Simulation summary

Formula	Space group	Case	Theory	Remark	Result	measured
SrTaO₃	No. 140	-	WC	doubtful: it includes the strain energy of another functional's geometry	formation energy -3.1 eV/atom	-
Rb2MnBr4	I4/mmm	-	HSE06 hybrid DFT	not the ground state	calculated band gap 3.6 eV	-
In3GaAs3Sb	Amm2	-	HSE06 hybrid DFT	-	longitudinal speed of sound in a polycrystal 4.208 km/s; transverse speed of sound in a polycrystal 2.368 km/s; elastic Debye temperature 256.5 K	-
HfTi₂Zn₂Al₂	No. 8	Cm-ordered, unlike-pair fraction 50%	HSE12s	doubtful: it includes the strain energy of another functional's geometry	energy relative to the Cmmm order -2.093 meV/atom	-
CoCu₃Al₆	No. 156	-	r2SCAN meta-GGA	-	density 4.826 g/cm³; mean distance to the nearest neighbour 2.419 Å; lattice constant a 4.079 Å; lattice constant c 9.826 Å; mean distance from the Co site to its 11 nearest neighbours 2.534 Å	-
Rb₃KCu₂P₂	No. 6	-	r2SCAN meta-GGA	doubtful	hole mass (harmonic mean over directions) 2.035 m_e	-
CoIn₆	No. 123	-2% [100] uniaxial strain	DFT (PBEsol)	-	volume 22 Å³/atom	-
In₄NPBi₂	No. 156	-	HSE06 hybrid DFT	-	density of states within about 0.2 eV of the Fermi level 0.317 states/eV per atom	-
BaGe₃Te₄	No. 6	-	HSE06 hybrid DFT	-	calculated band gap 0.9 eV	-
Zr₃PdSi₃	No. 12	-	N12	-	calculated band gap 0.0 eV	-
CuAu-ordered CuInS₂	No. 115	biaxial ε∥ = +1.6%, (001) plane	HSE06 hybrid DFT	-	volume 22 Å³/atom	unstrained CuInS2 (I-42d): volume = 21.04 Å³/atom (diffraction)
Mn6Fe3Co2Ni	Cm	-	MEAM (force field)	-	volume 12 Å³/atom	-
LaTaN₂O	No. 69	+1.5% [100] uniaxial strain	HSE06 hybrid DFT	-	electron effective mass 0.36 m_e	-
V₂Zr₂Se₇Te	No. 6	-	rev-vdW-DF2	-	magnetic moment 0.2 μB/atom	-
PbSnO₃	No. 140	biaxial ε∥ = +0.75%, (001) plane	DFT (PBEsol)	-	volume 14 Å³/atom	unstrained PbSnO3 (Fd-3m): volume = 15.39 Å³/atom (diffraction)
ordered Mg₀.₆Hg₀.₄Se	No. 119	-	r2SCAN meta-GGA	-	elastic Debye temperature 193.8 K	-
tetragonal CaTiO₃	No. 140	-	GW (G0W0 from HSE06)	-	calculated smallest direct gap 4.397 eV	CaTiO3 (orthorhombic perovskite, Pnma): smallest direct gap = 3.5 eV (Gamma-Gamma, approximate)
Hf₄Ag₃AuCu₁₆	No. 215	external pressure of 4.5 GPa	TM	-	density of states within about 0.4 eV of the Fermi level 0.437 states/eV per atom	-
Pb₅Sn₂Se₂Te₅	No. 160	external pressure of 3 GPa	SevenNet-l3i5 (machine-learned potential)	-	volume 31 Å³/atom	-
CrIr₃	No. 221	uniaxial strain ∥ [111]: +1.5%, transverse dimensions constant	r2SCAN meta-GGA	-	mean distance to the nearest neighbour 2.691 Å; shortest distance from Ir to its first shell of neighbours 2.691 Å; longest distance from Ir to its first shell of neighbours 2.718 Å	-
C₈H₅NiS₅	No. 4	external pressure of 6 GPa	DFT (PBEsol)	-	magnetic moment 0.0 μB/atom	-
SrAuO₂	No. 166	-	r2SCAN meta-GGA	-	elastic Debye temperature 177.3 K	-
Co₃Zn₂B₂	No. 65	-	DFT (PBEsol)	-	lowest optical phonon at the zone centre (negative if imaginary) 109.0 cm⁻¹	-
Hg2Mg3SSe4	R3m	+1.6% uniaxial strain along [0001]	HSE06 hybrid DFT	-	volume 27 Å³/atom	-